First-principles data

monoclinic La₃NPSb in P2₁/m, (010) surface, 12.9 Å film
functional: r2SCAN+SOC
theoretical energy gap: 0.53 eV

tetragonal ordered IrIn₀.₂Ga₀.₈ in P4/mmm, (110) surface, 6.3 Å film
functional: DFT-r2SCAN
N(E) within ~0.2 eV of EF: 0.506 states/eV per atom

orthorhombic Sc₆Zn₅Si in Cmmm
functional: DFT-HSE06
N(E) within ~0.4 eV of EF: 0.495 states/eV per atom

tetragonal MoCo₂Al in P4/mmm, (110) surface, 3.8 Å film
functional: MS1
vacuum work function: 4.53 eV

tetragonal W₈Mo in I4/mmm, neutral N interstitial (Nᵢ), 27-atom cell
functional: optB88-vdW
N(E) within ~0.4 eV of EF: 0.587 states/eV per atom

TiCoAgAl in P4mm, (110) surface, 16.1 Å film
functional: SOGGA
N(E) within ~0.2 eV of EF: 0.847 states/eV per atom

orthorhombic NbMoN₂ in Pmma, neutral N vacancy (V(N)) (next to 4 Mo and 2 Nb), 32-atom cell
functional: DFT-r2SCAN
N(E) within ~0.4 eV of EF: 0.408 states/eV per atom

monoclinic ordered Ga₀.₄Al₀.₆N in C2/m, (100) surface, 9.8 Å film
functional: DFT-HSE06
surface formation energy: 1.82 J/m2

B2 CoGa in Pm3̄m, substitutional Ge impurity at the Co site (Ge(Co)), 1 in 16
functional: r2SCAN+rVV10
N(E) within ~0.4 eV of EF: 0.409 states/eV per atom
spin polarization P close to the Fermi level: 7.43 %
net μ_spin per cell: 9.473 μ_B
largest local magnetic moment (spin contribution): 0.894 μ_B

monoclinic HfZr₂Cr₂N₅ in C2/m, (010) surface, 8.9 Å film
functional: DFT-r2SCAN
N(E) within ~0.2 eV of EF: 0.249 states/eV per atom
spin polarization P close to the Fermi level: 14.54 %
largest local magnetic moment (spin contribution): 3.156 μ_B

La2Ni3PtGe4 in C222, Si substituting for Ge (site 1 of 3), 1 in 12
functional: r2SCAN+SOC
N(E) within ~0.4 eV of EF: 0.570 states/eV per atom

CuAl2-type Ta₂Ni in I4/mcm, substitutional In impurity at the Ni site (In(Ni)), 1 in 8
functional: MS0
N(E) within ~0.4 eV of EF: 0.874 states/eV per atom

monoclinic Hg₂Zn₆S₆TeSe in Pm
functional: Stillinger-Weber (force field)
average volume per atom: 22.3 Å³/atom

monoclinic HfZrTi₂S₈ in P2/m
functional: HSE06+D3(BJ)
theoretical energy gap: 1.04 eV

rhombohedral KBO₂ in R3̄c, substitutional Sn impurity at the B site (Sn(B)), 1 in 12
functional: DFT-PBEsol
net μ_spin per cell: 1 μ_B
largest local magnetic moment (spin contribution): 0.218 μ_B

cubic elpasolite Rb2NaHoF6, K on the Rb site, substituted fraction x = 1/6
functional: SCAN+rVV10
net μ_spin per cell: 12 μ_B
largest local magnetic moment (spin contribution): 3.941 μ_B

cubic Mo₆NiGa in Pm3̄
functional: DFT-r2SCAN
a: 4.906 Å
density: 9.901 g cm⁻³
average nearest-neighbor distance: 2.525 Å
avg. distance from Ni to its 12 NNs: 2.743 Å

rhombohedral Hf₂CSn in R3m, neutral Hf vacancy (V(Hf)) (site 1 of 2), 28-atom cell
functional: DFT-r2SCAN
N(E) within ~0.4 eV of EF: 0.324 states/eV per atom

Y2CBr2 in R-3m, sheet, 3 layers
functional: TASK
E_vac − E_CBM: 4.22 eV

cubic CrIrAl₂ in Fm3̄m, (110) surface, 4.2 Å film
functional: PBEsol+SOC
N(E) within ~0.2 eV of EF: 0.656 states/eV per atom
largest local magnetic moment (spin contribution): 3.358 μ_B
max. abs. orbital moment on a single atom: 0.023 μ_B

MoSSe in Pmma, neutral S vacancy, 24-atom cell
functional: HSE06+D3(BJ)
theoretical largest energy gap near the Fermi level: 0.610 eV
theoretical E_gap (HOMO-LUMO): 0.610 eV
measured: MoSSe (P3m1): optical gap = 1.68 eV (film, 1 layer, photoluminescence)

tetragonal Rh₄Ni in I4/m, (101) surface, 9.4 Å film
functional: r2SCAN-L
vacuum work function: 4.55 eV

cubic KTaO₃ in Pm3̄m, substitutional W impurity at the K site (W(K)), 1 in 8
functional: DFT-PBEsol
remark: doubtful: the moment doesn't fit the electron count, so bands are partly filled on this k-mesh
net μ_spin per cell: 3.74 μ_B
largest local magnetic moment (spin contribution): 2.712 μ_B

CrI3, sheet
functional: HISS
E_vac − E_CBM: 4.46 eV

tetragonal TiTa in P4/nmm, (001) surface, 6.4 Å film
functional: DFT-r2SCAN
surface formation energy: 1.55 J/m2

orthorhombic PdAu in Pmma, (100) surface, 4.7 Å film
functional: EAM (force field)
surface formation energy: 1.18 J/m2

triclinic Ba₂PN₃ in P1̄, (001) surface, 18.8 Å film
functional: DFT (LDA)
remark: doubtful: it includes the strain energy of another functional's geometry
surface formation energy: 1.09 J/m2

trigonal InAl₃PAs₃ in P3m1, substitutional Se impurity at the P site (Se(P)) (next to 3 Al and 1 In), 1 in 6
functional: DFT-HSE06
remark: doubtful: it includes the strain energy of another functional's geometry
substitution energy E_sub: 0.80 eV

RhGa4 in P-421c, (001) surface, 6.5 Å film
functional: DFT-r2SCAN
average nearest-neighbor distance: 2.486 Å
separation of the film's two opposite outermost atomic planes: 5.383 Å
smallest interatomic separation: 2.457 Å

monoclinic POF in P2₁, neutral O vacancy (V(O)), 36-atom cell, from the pure elements
functional: rVV10
energy of formation: 3.80 eV

cubic CaLaPdAu in F4̄3m
functional: DFT-PBEsol
frequency of the lowest Γ-point optical mode (negative values denote imaginary frequencies): 46.54 cm^-1

tetragonal Mg₃BN₃ in P4/mmm, substitutional Re impurity at the Mg site (Re(Mg)) (4-fold site), 1 in 24
functional: DFT (LDA)
remark: doubtful: it includes the strain energy of another functional's geometry
substitution energy E_sub: 4.02 eV